DFT results

According to DFT-r2SCAN, LaRu2C2 (space group Fddd) has an optical dielectric constant (real part, 633 nm) of 12 and an ε″(633 nm) of 21.
At the r²SCAN + spin-orbit coupling level, Li7SbO6 (space group R3) shows a VB spin splitting of 2 meV and a conduction band spin-splitting energy of 0.00 meV.
At the DFT-r2SCAN level, intermetallic Ba5In2Sn5 (space group #12) shows a cell volume per atom of 36.6 Å3/atom.
According to DFT-r2SCAN, intermetallic CaPdAu6 (space group #123) has an optical reflectivity R at 450 nm of 51 %, an optical reflectivity R at 550 nm of 54 %, an optical reflectivity R at 633 nm of 62 % and an optical reflectivity R at 650 nm of 65 %.
At the DFT-r2SCAN level, CdAsO2F (space group #11) shows a shortest As–O bond length of 1.77 angstrom and a shortest Cd–F bond length of 2.17 angstrom.
At the r²SCAN+rVV10 level, Sn(OH)Cl3·3H2O (space group #14) shows a cell volume per atom of 12.3 Å3/atom. In experiments on Sn(OH)Cl3·3H2O (P21/c), the volume is 13.15 Å³/atom (diffraction).
According to DFT-r2SCAN, intermetallic ZnInGa5 (space group #123) has a N_3d(EF) of Zn in states/(eV·Zn atom) of 0.014, a N_5s(EF) of In in states/(eV·In atom) of 0.12, a N_5p(EF) of In in states/(eV·In atom) of 0.25, a N_4s(EF) of Ga in states/(eV·Ga atom) of 0.11 and a N_4p(EF) of Ga in states/(eV·Ga atom) of 0.26.
According to DFT-r2SCAN, Y6P5Te (space group #12) has a C_abs/V of a small sphere in water (400–700 nm) of 10 μm²/μm³ and a C_abs/V of a small sphere in water (700–1350 nm) of 4.3 μm²/μm³.
At the DFT-r2SCAN level, intermetallic Ca2GaAl (space group #123) shows a N(EF) of 0.43 per eV per atom.
At the DFT-HSE06 level, Sr3PbF8 (strontium lead fluoride) (space group #139) shows a theoretical band-gap energy of 6.78 eV.
At the DFT-r2SCAN level, intermetallic CrRh2 (space group #194) shows a 3d-projected electron count per Cr site in the occupied bands of 4.9, a Cr 3d-band center vs. EF (occupied states) of -2.38 eV, a 4d-projected electron count per Rh site in the occupied bands of 8.2 and a Rh 4d-band center vs. EF (occupied states) of -2.99 eV.
According to DFT-r2SCAN, ScZrC (scandium zirconium carbide) (space group #12) has a CIELAB lightness of 66, a color coordinate a* of 2, a color parameter b* of 7 and a C*ab of 7.
At the DFT-r2SCAN level, Ca3Ni2Al2 (space group Pbcm) shows a cell volume per atom of 21.8 Å3/atom.
According to r²SCAN shifted to the HSE06 gap, LiAgHfSe3 (lithium silver hafnium selenide) (space group #11) has a theoretical energy difference ΔE (absorption onset minus band gap) of 0.25 eV, an optical absorption edge at 10 μm⁻¹ (direct transitions only) of 2.30 eV, an α_dir(589 nm) of 3.1 per μm and a photovoltaic efficiency limit of a 0.5 μm film from direct optical transitions of 19.5 %.
According to DFT-r2SCAN, Co2AlGe (cobalt aluminum germanide) (space group #123) has an Im ε_inter at ħω = 3 eV of 10 and an Im ε_inter at ħω = 5 eV of 11.
According to DFT-HSE06, Na3Bi2USe6 (sodium bismuth uranium selenide) (space group #12) has a theoretical band-gap energy of 1.28 eV.
At the DFT-r2SCAN level, intermetallic CoPt2Zn (space group #47) shows a net spin moment of 0.62 μB per atom.
At the DFT-r2SCAN level, Sr2Pt4GaSi3 (strontium platinum gallium silicide) (space group #115) shows a resistivity × MFP, worst axis of 31.6 ×10⁻¹⁶ Ω m².
At the DFT-r2SCAN level, SrNi5Si2 (strontium nickel silicide) (space group #71) (remark: metallic, and in good metals electrons carry most of the heat) shows a ratio of bulk modulus to shear modulus of 1.77, a longitudinal sound velocity of 5.55 km/s, a speed of sound (transverse waves) of 3.15 km/s, an average speed of sound of 3.50 km/s, a Debye temperature of 433 K and a κ_min of 1.1 W/m-K.
At the DFT-r2SCAN level, intermetallic Y2NiAg (space group #123) shows a N(EF) of 0.77 per eV per atom.
According to DFT-r2SCAN, Ga2RhNiCo2Mn2 (space group #115) has a net spin moment of 1.18 μB per atom.
At the r²SCAN+U shifted to the HSE06 gap level, ZnMnTi(PO4)3 (space group Cc) shows an optical absorption edge at 1 μm⁻¹ (direct transitions only) of 2.87 eV, a theoretical energy difference ΔE (absorption onset minus band gap) of 0.07 eV, an optical absorption edge at 10 μm⁻¹ (direct transitions only) of 3.24 eV, an α_dir(589 nm) of 0.00 per μm and a photovoltaic efficiency limit of a 0.5 μm film from direct optical transitions of 5.5 %.
At the DFT-r2SCAN level, intermetallic MoNiPdPt (space group #99) shows an E_form of -0.13 eV atom⁻¹.
At the DFT-r2SCAN level, La3ScAl2O9 (lanthanum scandium aluminum oxide) (space group #164) shows a rate of change of the band gap with pressure of 10.4 meV/GPa, a theoretical derivative of the band gap with respect to ln V of -2.01 eV, a theoretical direct-gap volume deformation potential aV of -0.92 eV and an incompressibility K of 194 GPa.
According to r²SCAN+rVV10 shifted to the HSE06 gap, YCeO2I2 (space group #99) has a n(E ⊥ c) at 589 nm of 2.03 and a refractive index at 589 nm for light polarized along c of 1.94.
According to DFT-r2SCAN, intermetallic TaNi2Au (space group #119) has a N(EF) of 0.67 per eV per atom.
According to DFT-r2SCAN, La6CoIn (space group C2/m) has a C_abs/V of a small sphere in water (400–700 nm) of 18 μm²/μm³ and a C_abs/V of a small sphere in water (700–1350 nm) of 4.6 μm²/μm³.
According to r²SCAN+rVV10, AlSeCl7 (space group #1) has an E_form of -1.12 eV atom⁻¹.
According to DFT-r2SCAN, intermetallic CrNi6Zn3 (space group #11) has a theoretical band-gap energy of 0.00 eV.
According to DFT-r2SCAN, HfCuSi2 (hafnium copper silicide) (space group #129) has a C_abs/V of a small sphere in water (400–700 nm) of 13 μm²/μm³ and a C_abs/V of a small sphere in water (700–1350 nm) of 4.8 μm²/μm³.
According to r²SCAN+rVV10, Rb2PbThSe4 (rubidium lead thorium selenide) (space group #10) has a 4p-projected electron count per Rb site in the occupied bands of 6.0, a normalized first moment of the occupied Rb 4p projected density of states about the VBM of -10.77 eV, a 6s-projected electron count per Pb site in the occupied bands of 2.0, a normalized first moment of the occupied Pb 6s projected density of states about the VBM of -6.67 eV, a 6p-projected electron count per Pb site in the occupied bands of 1.6 and a 6d-projected electron count per Th site in the occupied bands of 2.2.
At the DFT-r2SCAN level, intermetallic Rh6PtSn (space group #12) shows an absolute value of the spin moment μS at the Rh site (SOC included) of 0.15 μB and a net spin magnetisation including spin-orbit coupling of 0.98 μB per formula unit.